- platinum palladium germanide PtPdGe (P4/nmm, no. 129): DFT (PBEsol) calculated band gap 0.00 eV
- magnesium iron germanide MgFe₆Ge₄ (R3̄m, no. 166), (0001) surface plane, 6.5 Å thick: SevenNet-l3i5 (machine-learned potential) surface energy 1.36 J/m2
- Ca₂Cu₂AsSb (P6̄m2, no. 187): DFT (PBEsol) bulk modulus 63 GPa
- vanadium silver gallium carbide V₄AgGaC₂ (P6̄m2, no. 187): HSE06 hybrid DFT density of states within about 0.4 eV of the Fermi level 0.405 states/eV per atom
- NbCoNiAl (F-43m), (110) surface, 10.4 Å film: r2SCAN meta-GGA (remark: doubtful) work function 4.43 eV
- TiW₂Mn intermetallic (F4̄3m, no. 216): MACE-MPA-0 (machine-learned potential) lowest optical phonon at the zone centre (negative if imaginary) 168.6 cm⁻¹
- indium gallium aluminum nitride InGa₅Al₂N₈ (P4̄m2, no. 115), carbon-for-nitrogen substitution (C_N) (next to 1 Al and 3 Ga), 1 in every 16 substituted: r2SCAN meta-GGA lattice constant a 6.427 Å, lattice constant c 4.530 Å, mean distance from the doped site to its 4 nearest neighbours 1.971 Å, change in volume per atom 0.836 %
- CdSnS2 (P4/mmm), neutral H interstitial, 32-atom cell, from the pure elements: rVV10 defect formation energy 1.18 eV
- Co3Cu4Ni (Pm): EAM (force field) bulk modulus 142 GPa
- AgNCO (Cmcm, no. 63), silicon-for-oxygen substitution (Si_O), 12.5% Si doping: MN15 (remark: doubtful) calculated widest gap near the Fermi level 2.472 eV; vs experiment: undoped AgNCO (Cmcm): optical gap = 4.0 eV (optical)
- cesium sodium fluoride CsNa₂F₃ (Immm, no. 71), (010) surface plane, 9.1 Å thick: DFT-LDA calculated smallest direct gap 4.942 eV
- sodium barium iridium hydride NaBaIrH₆ (F4̄3m, no. 216), nickel-for-iridium substitution (Ni_Ir), 1 in every 4 substituted: HSE06 hybrid DFT (remark: doubtful: the k-mesh, or the interpolation on it, may be too coarse) net spin moment of the cell 0.250 μB, largest spin moment on one atom 0.109 μB
- titanium iridium phosphide TiIrP (P6̄2m, no. 189), (101̄0) surface plane, 21.5 Å thick: vdW-DF2 work function 4.36 eV
- HfZr₃Ta₂W₂Si₄ (Pm, no. 6): r2SCAN meta-GGA volume 17.3 Å³/atom
- Al₃AsSb₂ (P6₃mc, no. 186): DFT (PBEsol) bulk modulus 58 GPa
- hafnium selenide HfSe₃ (P2₁/m, no. 11), copper-for-hafnium substitution (Cu_Hf), 1 in every 8 substituted: rVV10 density of states within about 0.4 eV of the Fermi level 0.297 states/eV per atom
- SrCo₂Ga₅ intermetallic (Immm, no. 71), (100) surface plane, 9.9 Å thick: r2SCAN+rVV10 work function 4.07 eV
- Ag3Te2 (P-421m): MS-B86bl density of states within about 0.2 eV of the Fermi level 0.766 states/eV per atom
- Mg2PbMnO6 (R3): PBEsol+SOC calculated band gap 0.92 eV
- Mg₂Ge₂PAs₃ (C2, no. 5), silicon-for-germanium substitution (Si_Ge), 1 in every 8 substituted: DFT (PBEsol) substitution energy -0.29 eV
- Sn₂Si₅GeC₂ (Cm, no. 8): PET-OMAD-S (machine-learned potential) elastic Debye temperature 341.7 K
- SbAlTe₃ (P1̄, no. 2): DFT-LDA calculated gap between filled and empty levels 0.057 eV
- RhPt2Al3 (P4/mmm), (110) surface, 8.2 Å film: r2SCAN meta-GGA density of states within about 0.2 eV of the Fermi level 0.339 states/eV per atom
- Sr3Ga4 (Immm): HSE06 hybrid DFT calculated band gap 0.00 eV